First-principles data

Compound; Symmetry; Case; Method; Remark; Result; measured
B27-TiB; -; -; RPA@r2SCAN; -; ΔEf -0.84 eV atom⁻¹; formation enthalpy -160 kJ/mol, or -0.829 eV/atom (298 K)
Pt3Fe3NbTi; #25; 1 + 1 superlattice; v2-sregTM; doubtful; computed electronic band gap 0.00 eV; -
Au; Im-3m; -; r²SCAN; -; mean atomic volume 17.6 Å³/atom; Au (Fm-3m): volume 16.88 Å³/atom (293 K, diffraction)
ZrCo2SiGe; #65; 1 + 1 superlattice; PBEsol; -; density of states within about 0.4 eV of the Fermi energy 0.647 states/eV per atom; -
ScCd2N; #166; -; HSE06; -; computed electronic band gap 0.00 eV; -
AlIrBe4; #216; -; PBEsol; doubtful; static dielectric constant ε0 30.1; -
CsRbAgCuTe2; P3m1; 1 + 1 superlattice; PBEsol; -; ΔEf -0.55 eV atom⁻¹; -
Ti3Ag3Pt2; R-3m; 1 + 1 superlattice; LDA; -; density of states within about 0.4 eV of the Fermi energy 1.115 states/eV per atom; -